Crystal & Symmetry & System & Functional & Remark & E$_{form}$ [eV per atom] & observed \\
\hline
MgO$_{3}$Zr & No. 161 & - & GGA-PBEsol & - & -3.22 & - \\
AsTe$_{2}$Y$_{3}$ & No. 164 & - & MS-PBEl & doubtful: it includes the strain energy of another functional's geometry & -1.51 & - \\
cubic BaO$_{3}$Sn & No. 221 & - & DFT-LDA & doubtful: it includes the strain energy of another functional's geometry & -2.66 & - \\
NiZn$_{3}$ & No. 139 & - & HSE & doubtful: it includes the strain energy of another functional's geometry & -0.17 & - \\
TiAg3 & Pmmn & - & DFT-LDA & doubtful: it includes the strain energy of another functional's geometry & 0.04 & - \\
Mg2Cd4S4TeSe & Cm & - & HSE & - & -0.93 & - \\
Sc$_{4}$Ru$_{2}$LiCu & P4/nmm & 2 + 2 superlattice & r²SCAN+SOC & doubtful: it includes the strain energy of another functional's geometry & -0.43 & - \\
AgPtCu2 & P2/m & 3 + 3 superlattice & mBEEF & doubtful: it includes the strain energy of another functional's geometry & -0.01 & - \\
NOTi$_{2}$ & No. 189 & 1 + 1 superlattice & DFT-LDA & doubtful: it includes the strain energy of another functional's geometry & -2.65 & - \\
isoferroplatinum (FePt$_{3}$) & - & - & GGA-PBEsol & not the ground state & -0.18 & formation enthalpy = -82.6 kJ/mol, or -0.214 eV per atom (give or take 0.024) \\
MnFeAl4 & P4/mmm & - & DFT-LDA & doubtful: it includes the strain energy of another functional's geometry & -0.33 & - \\
Ni$_{6}$TaV & No. 11 & 2 + 2 superlattice & r²SCAN & - & -0.26 & - \\